DFT results

1. LaRu4Sb12 (Im-3): PBE rigidity modulus μ of the isotropic aggregate 49.5 GPa, polycrystalline Young's modulus E 126 GPa, aggregate Poisson's ratio 0.278, elastic modulus C11 188 GPa, elastic modulus C12 47.9 GPa, elastic modulus C13 47.9 GPa; vs expt.: C11 167.6 GPa (single crystal, 77 K, ultrasound)